{"formula": "face-centered cubic titanium", "xc": "DFT-LDA", "density of states N(E) averaged over approximately E_F ± 0.4 eV [states/eV per atom]": 1.628}
{"formula": "zinc-blende beryllium selenide", "sg": "F-43m", "xc": "DFT-LDA", "remark": "without LO-TO splitting", "highest optical phonon frequency at Γ [1/cm]": 520, "observed": "BeSe (F-43m): highest zone-centre phonon = 501 cm⁻¹ (film, Raman scattering)"}